Benchmark for B2 TiFe

Volume: lab: 13.18 Å³/atom (diffraction) | calculated: MACE-MPA-0 (machine-learned potential) 12.91 Å³/atom; DFT (PBEsol) 12.36 Å³/atom; hybrid DFT (HSE06) 14.53 Å³/atom; PET-OMat-S (machine-learned potential) 12.88 Å³/atom; TPSS 12.56 Å³/atom; DFT (LDA) 12.02 Å³/atom; PBE0 14.47 Å³/atom; revPBE 13.12 Å³/atom; BLYP 13.3 Å³/atom; DFT (r2SCAN) 12.68 Å³/atom; r2SCAN+D3 12.48 Å³/atom; HSEsol 13.89 Å³/atom; DFT (PBE) 12.89 Å³/atom; revTPSS 12.49 Å³/atom
Resistivity at 300 K: lab: 16.7 μΩ cm (CsCl type, 298 K, residual resistivity ratio 8) | calculated: DFT (r2SCAN) 6.61 μΩ cm; DFT (PBEsol) 7.1 μΩ cm
Band gap: lab: 0 eV (CsCl type, a metal, no gap) | calculated: TPSS 0.00 eV; DFT (PBEsol) 0.00 eV; RPBE 0.00 eV; LDA (VWN) 0.00 eV; DFT (PBE) 0.00 eV; rSCAN 0.00 eV; DFT (r2SCAN) 0.00 eV; AM05 0.00 eV; WC 0.00 eV; DFT (LDA) 0.00 eV; LAK 0.00 eV; PW91 0.00 eV; revPBE 0.00 eV; r2SCAN+rVV10 0.00 eV